Calculated properties

Ca2Ir2S5O (space group Amm2) was studied in DFT-PBE, where its volume equals 18.0 Å³ per atom.

Within Stillinger-Weber (force field), Cd6Te5Se (space group Cm) is found to have a shear modulus (Hill average) of 21.29 GPa, a Young's modulus (Hill average) of 55.04 GPa and a highest zone-centre vibration of the computed cell of 229.6 cm⁻¹.

The (010) surface of FeNiSi2 (space group Pmn21) (5.3 Å film) was studied in MACE-MPA-0 (machine-learned potential), where its surface energy equals 2.46 J/m².

Within MACE-MPA-0 (machine-learned potential), a (10-10) slab of ReNbSi (space group P-62m) (5.9 Å slab) is found to have a surface energy of 2.63 J/m².

The (100) surface of SnSiO4 (space group I-4) (8.0 Å film) was studied in DFT-PBE, where its surface energy equals 0.42 J/m².

Within DFT-PBEsol, a (010) slab of Y2LiNaSe4 (space group C2/m) (4.1 Å slab) is found to have a surface energy of 0.63 J/m².

Within rSCAN, zincblende AlN is found to have a volume of 10.4 Å³ per atom. In experiments on AlN (P63mc), the volume is 10.43 Å³/atom (diffraction).

Within PBEsol0, zinc-blende SiGe (space group F-43m) is found to have a calculated widest gap near the Fermi level of 1.938 eV and a calculated gap between filled and empty levels of 1.938 eV. In the lab, Si0.5Ge0.5 (alloy, amorphous) shows an optical gap of 1.45 eV (film, hydrogenated a-Si,Ge:H, about 50 at.% Ge, glow discharge, Tauc plot).

PbCSi6 (space group R3m) was studied in DFT-PBE, where its density of states within about 0.4 eV of the Fermi level equals 0.225 states/eV per atom.

Within LDA+U, a (11-20) slab of 2H delafossite InCuO2 (8.4 Å slab) is found to have an electron affinity of 4.83 eV.

Within DFT-PBEsol, the (10-10) surface of MoNbAs2 (space group P-3m1) (5.8 Å film) is found to have a surface energy of 1.47 J/m².

Sn3C2Ge (space group P3m1) was studied in DFT-PBE, where its density of states within about 0.2 eV of the Fermi level equals 0.229 states/eV per atom.

Within DFT (LDA), a freestanding sheet of SnNbS2Se2 (space group Cm) (1-layer slab) (remark: doubtful) is found to have a work function of 5.64 eV.

La3Si3Sb (space group P-6m2) was studied in DFT (LDA), where its lattice constant a equals 4.621 Å and its lattice constant c equals 9.906 Å.

Within HSE06@PBE, a (010) slab of Al2GaIn2P5 (space group Cm) (4.0 Å slab) is found to have an electron affinity of 3.42 eV.

Within DFT-PBEsol, BeTa2 (space group I4/mcm) is found to have a volume of 14.5 Å³ per atom.